formula; symmetry; case; theory; remark; result; experiment
PtOS; P4/nmm; -; PBE+D3(BJ); -; "density 10.69 g/cm³; mean NN distance 2.280 angstrom; unit cell dimension a 3.594 angstrom; length of lattice vector c 5.848 angstrom; avg. NN distance at the Pt site (4 neighbors) 2.277 angstrom"; -
hexagonal gallium monotelluride; P6_3/mmc; -; PBE+D3(BJ); -; "density 5.477 g/cm³; mean NN distance 2.563 angstrom; unit cell dimension a 4.073 angstrom; length of lattice vector c 16.66 angstrom; avg. NN distance at the Te site (3 neighbors) 2.679 angstrom"; "a = 4.02, c = 16.71 Å (hexagonal, layered); GaTe (monoclinic, C2/m): density 5.44 g/cm³"
wurtzite ZnS; P63mc; started as wurtzite; PBEsol; -; "density 4.212 g/cm³; mean NN distance 2.318 angstrom; unit cell dimension a 3.781 angstrom; length of lattice vector c 6.207 angstrom; shortest interatomic distance involving Zn 2.318 angstrom"; density 4.09 g/cm³ (wurtzite 2H, X-ray density), a = 3.814, c = 6.258 Å (hexagonal)
Al2Te3 (dialuminum tritelluride); P6_1; -; PBE; -; "density 4.404 g/cm³; mean NN distance 2.636 angstrom; unit cell dimension a 7.501 angstrom; length of lattice vector c 20.28 angstrom; avg. NN distance at the Te site (3 neighbors) 2.731 angstrom"; Al2Te3 (defect wurtzite): density 4.5 g/cm³
Ga2AlAs3; Cm; Cm order with 44% unlike pairs; PBEsol; -; "density 4.705 g/cm³; mean NN distance 2.461 angstrom; unit cell dimension a 20.89 angstrom; b lattice parameter 4.024 angstrom; length of lattice vector c 6.964 angstrom; β angle of the conventional unit cell 109.4 °"; -
Ta3MoS7Se; P3m1; -; PBE+D3(BJ); -; "density 6.937 g/cm³; mean NN distance 2.461 angstrom; unit cell dimension a 3.280 angstrom; length of lattice vector c 24.20 angstrom; avg. NN distance at the Ta site (6 neighbors) 2.479 angstrom"; -
Fe2H3P3O9; P6_3/m; -; PBE; not the ground state; "density 2.633 g/cm³; mean NN distance 1.542 angstrom; unit cell dimension a 8.269 angstrom; length of lattice vector c 7.490 angstrom; avg. NN distance at the Fe site (6 neighbors) 2.043 angstrom"; a = 8.02, c = 7.37 Å (single crystal, single-crystal X-ray diffraction)
Sb (elemental antimony); P4/mmm; -; PBEsol; -; "density 7.036 g/cm³; mean NN distance 3.047 angstrom; unit cell dimension a 3.071 angstrom; length of lattice vector c 3.047 angstrom; avg. NN distance at the Sb site (6 neighbors) 3.063 angstrom"; Sb (grey, R-3m): density 6.69 g/cm³
MoAs (molybdenum monoarsenide); I4_1md; -; LDA; -; "density 9.042 g/cm³; mean NN distance 2.524 angstrom; unit cell dimension a 3.311 angstrom; length of lattice vector c 11.45 angstrom; avg. NN distance at the Mo site (6 neighbors) 2.528 angstrom"; -
Cd2Hg5Se7; R3m; -; PBEsol; -; "density 7.334 g/cm³; mean NN distance 2.652 angstrom; unit cell dimension a 4.338 angstrom; length of lattice vector c 74.21 angstrom; avg. NN distance at the Se site (4 neighbors) 2.655 angstrom"; -
Ge2V2Te5; P-3m1; -; rVV10; -; "density 6.005 g/cm³; mean NN distance 2.868 angstrom; unit cell dimension a 4.125 angstrom; length of lattice vector c 16.61 angstrom; avg. NN distance at the V site (6 neighbors) 2.840 angstrom"; -
ordered Ga0.75Al0.25P; P3m1; -; PBEsol; -; "density 3.702 g/cm³; mean NN distance 2.356 angstrom; unit cell dimension a 3.840 angstrom; length of lattice vector c 12.65 angstrom; avg. NN distance at the P site (4 neighbors) 2.358 angstrom"; -